Simulation summary

| compound | space group | system | theory | E_vac − E_CBM [eV] | observed |
|---|---|---|---|---|---|
| 1T-PtS2 | P-3m1 | sheet, 3 layers | DFT-LDA | 5.17 | - |
| PdSeS | Pca2₁, No. 29 | (010) face, 5.9 Å thick | DFT (PBEsol) | 4.46 | - |
| ZnMgO₂ | R3m, No. 160 | (112̄0) face, 8.2 Å thick | PBEsol+D3 | 3.56 | - |
| 2H-WS2 | P63/mmc | sheet, 2 layers | HSE06 hybrid DFT | 3.72 | WS2 (R3m): electron affinity = 3.62 eV (film, 1 layer, inverse photoemission with UPS) |